Formula; Symmetry; Theory; Calculated minimum direct band gap [eV]; measured
lithiated spinel lithium cobalt dioxide; -; r2SCAN+U; 2.98; -
Tl3PO3S; #148; r2SCAN+rVV10; 2.42; -
CaZn2N2; #164; HSE06; 1.95; band gap = 1.9 eV (crystalline CaZn2N2, powder, 300 K, optical absorption)
fluorite-type SrCl2; Fm-3m; HSE06; 6.82; band gap = 7.5 eV (Cl K and L2)